DFT results

With r2SCAN meta-GGA, we obtain for the (001) surface of NiFe in Pmma (8.6 Å film) a ⟨dNN⟩ of 2.431 angstrom, a geometric slab thickness excluding atomic radii of 6.839 angstrom and a minimum atomic pair distance r_min of 2.412 angstrom. With DFT (PBE), we obtain for rhombohedral RuCuAl4 in R-3m a DOS within ~0.4 eV of EF of 0.386 states/eV per atom. Calculations on a neutral N vacancy (site 8 of 8) in Al3Ta3N8 in Pm (42-atom cell) with DFT (PBEsol) (remark: doubtful: the moment doesn't fit the electron count, so bands are partly filled on this k-mesh) yield a net spin magnetisation per cell of 0.823 μB and a maximum spin magnetic moment on a single atom of 0.045 μB. Calculations on a (11-20) surface slab of zirconium diboride (ZrB2) (thickness of about 9 Å, with substitution of the outermost Zr by Hf) with DFT-LDA yield a ⟨dNN⟩ of 1.996 angstrom, a thickness t measured between outermost atomic centres of 7.908 angstrom and a substituent–host nearest-neighbor distance in the film of 2.504 angstrom. With DFT-LDA, we obtain for orthorhombic Li2CdGeO4 in C2221 (remark: doubtful) a mh* (harmonic average over directions) of 2.778 m_e. Calculations on the (001) surface of monoclinic KSbO2 in C2/c (6.9 Å thick layer) with LAK yield a calculated minimum vertical band gap of 2.394 eV. Calculations on the (11-20) surface of rhombohedral PbSnSe2 in R-3m (8.5 Å thick layer) with PET-OMAD-S (machine-learned potential) yield a surface energy σ of 0.31 J/m^2. Calculations on P on the B site (10-fold site) in monoclinic Fe2Ni2B3 in C2/c (dopant: P, 8.33%) with DFT (PBEsol) yield a spin polarisation of the electronic states near the Fermi level of -31.46 %, a net spin magnetisation per cell of 9.657 μB and a maximum spin magnetic moment on a single atom of 1.320 μB. Calculations on hexagonal ordered Hf0.25Zr0.75 in P63/mmc with DFT (PBE) yield a DOS within ~0.4 eV of EF of 0.998 states/eV per atom. With PET-OMAD-S (machine-learned potential), we obtain for the (11-20) surface of rhombohedral PtCoOSe in R3m (9.4 Å thick layer) a surface energy σ of 0.80 J/m^2. With r2SCAN meta-GGA, we obtain for the (001) surface of monoclinic magnesium metasilicate (MgSiO3) in C2/m (22.2 Å thick layer) an ionisation energy of 6.27 eV. With PBE+D3, we obtain for the (11-20) surface of GaAlAs2 in P3m1 (4.0 Å film) (remark: doubtful: it includes the strain energy of another functional's geometry) a surface energy σ of 0.69 J/m^2. With DFT (PBE), we obtain for Cu3Sn in Pmmn a cell volume per atom of 14.7 Å³/atom. Measurements on it find a volume of 14.05 Å³/atom (diffraction). With PBE+D3(BJ), we obtain for W on the Mo site in hexagonal NbMoSe4 in P-6m2 (1-in-4 replacement) a DOS within ~0.4 eV of EF of 0.396 states/eV per atom. With MACE-MPA-0 (machine-learned potential), we obtain for GeScBiSe2Te2 in Pmm2 an ω_max(Γ) of the simulation cell of 218.9 cm⁻¹. With PET-OMAD-S (machine-learned potential), we obtain for the (11-20) surface of In3PSb2 in P3m1 (4.5 Å film) a surface energy σ of 0.38 J/m^2. With DFT (PBEsol), we obtain for the (11-20) surface of trigonal Co2GaAl2 in P3m1 (4.0 Å thick layer) a ⟨dNN⟩ of 2.389 angstrom, a geometric slab thickness excluding atomic radii of 2.382 angstrom and a minimum atomic pair distance r_min of 2.378 angstrom. Calculations on tetragonal ordered Mg0.5Zn0.5O in P4/mmm with DFT (PBE) yield a compression modulus of 159 GPa. With MACE-MPA-0 (machine-learned potential), we obtain for tetragonal ordered La3In4I0.5Cl0.5 in I4/m a cell volume per atom of 29.4 Å³/atom. With PET-MAD-S 1.6 (machine-learned potential), we obtain for o-zirconium ruthenium phosphide a cell volume per atom of 15.3 Å³/atom. With DFT (PBEsol), we obtain for Pt5NiSi3 in Amm2 a compression modulus of 232 GPa. With r2SCAN meta-GGA, we obtain for an ultrathin sheet of molybdenum ditelluride (MoTe2) a conduction band minimum below the vacuum level of 3.93 eV. With DFT-LDA, we obtain for a neutral Al monovacancy (site 2 of 3) in D023 zirconium trialuminide (40-atom supercell) a DOS within ~0.4 eV of EF of 0.317 states/eV per atom. Calculations on monoclinic ordered Ge0.5Si2.5N4 in Pm with r2SCAN meta-GGA yield an a of 7.660 angstrom, a cell parameter along the b axis of 2.934 angstrom and a lattice parameter c of 7.683 angstrom.